Q: What does GGA-PBEsol give for a slab model of the (100) surface of Ti₂BC (thickness: approx. 9 Å, indexing: ordered cell)?
A: The electronic density of states near the Fermi level (within about 0.2 eV) is 0.353 states/eV per atom.

Task: estimate the GGA-PBE result for In substituting for Sn in Pb2TiSnO6 (space group P4mm) (1 in 4).
Answer: energy of substitution 1.17 eV

Q: What does HSE06@PBE give for the (11-20) surface of LiGaAsI (space group R3m) (6.2 Å film)?
A: The ionization potential is 5.50 eV.

Q: What does GGA-PBE give for the (100) surface plane of WHfO₄ (space group P-1, no. 2) (15.0-Å-thick slab)?
A: The ⟨dNN⟩ is 2.029 Å, the height difference between the highest and lowest nuclei in the film is 14.31 Å and the minimum interatomic distance is 1.863 Å.

Q: What does vdW-DF-cx give for the (001) surface plane of marcasite FeTe₂ (space group Pnnm, no. 58) (3.9-Å-thick slab) (remark: doubtful)?
A: The calculated band-gap energy is 0.00 eV.
As measured, bulk FeTe2 (Pnnm) has a band gap of 0.35 eV (electrical transport).

Q: What does GGA-PBEsol give for NiPt7 (space group P4/mmm) (far pair) (remark: doubtful)?
A: The energy of the pair relative to the two isolated defects is -0.147 eV.

Task: estimate the DFT-LDA result for the neutral gold vacancy (V(Au)) (next to 3 Ag, 6 Au and 2 In) in InAgAu₃ (space group P3m1, no. 156) (30-atom supercell).
Answer: electronic density of states near the Fermi level (within about 0.4 eV) 0.295 states/eV per atom

Q: What does HSE06@PBE give for SnZnO₃ (space group C2/m, no. 12)?
A: The calculated min. direct gap is 2.374 eV.
Measurements on SnZnO3 (R-3) find an optical gap of 3.7 eV (at an unstated temperature, by optical absorption).

Task: estimate the GGA-PBEsol result for the (100) surface of IrAgSi2 (space group Pmn21) (3.6 Å film).
Answer: electronic density of states near the Fermi level (within about 0.2 eV) 0.354 states/eV per atom

Q: What does PBE+rVV10L give for the (11-20) surface of hexagonal-diamond Ge (space group P63/mmc) (10.0 Å film, hydrogen-capped)?
A: The calculated min. direct gap is 1.228 eV.

Task: estimate the GGA-PBE result for the (11-20) surface plane of Al₃GaPAs₃ (space group R3m, no. 160) (10.0-Å-thick slab).
Answer: ionization potential 5.29 eV

Q: What does r2SCAN+rVV10 give for tin substituting for indium (Sn(In)) in 3R-InAgO₂ (1 out of 7)?
A: The energy of substitution is 0.29 eV.